How well do first-principles methods describe BiCo3C9O9 (P63mc)?

Volume. Measurements give 17.69 Å³/atom (diffraction). Calculations give 15.91 Å³/atom with r2SCAN+rVV10.